ZrAgGe [No. 139] / PBEsol / electronic density of states near the Fermi level (within about 0.2 eV) 0.285 states/eV per atom
RbCd4P3 [No. 12] / SevenNet-l3i5 (machine-learned potential) / mean atomic volume 26.3 Å³ per atom
GeSi3O8 [C2], neutral O vacancy (site 1 of 4), 24-atom cell, from the pure elements / r2SCAN (remark: doubtful) / defect formation energy 5.48 eV
4H-stannic sulfide, atomically thin sheet, 3 layers thick / r²SCAN+D3(BJ) / electron affinity 5.25 eV [measured: SnS2 (P-3m1): electron affinity = 4.2 eV]
SrCaC2H4O6Cl2 [No. 8] / PBEsol (remark: doubtful) / hole conductivity effective mass (directional harmonic mean) 3.175 m0
(001) clinopyroxene magnesium metagermanate surface, film thickness 10.2 Å / PBE0@PBE / computed lowest direct band-gap energy E_dir 5.238 eV [measured: bulk MgGeO3 (Pbca): optical gap = 5.68 eV (polycrystal, 295 K, diffuse reflectance)]
(100) FeCoB2 surface [No. 31], film thickness 9.0 Å / PBEsol / surface energy 3.40 J m⁻²
HfSTe [P3m1], sheet, 4 layers / PBE+D3(BJ) / mean nearest-neighbour (NN) spacing 2.652 Å / thickness t measured between outermost atomic centres 21.97 Å / mean spacing of neighbouring layers 6.243 Å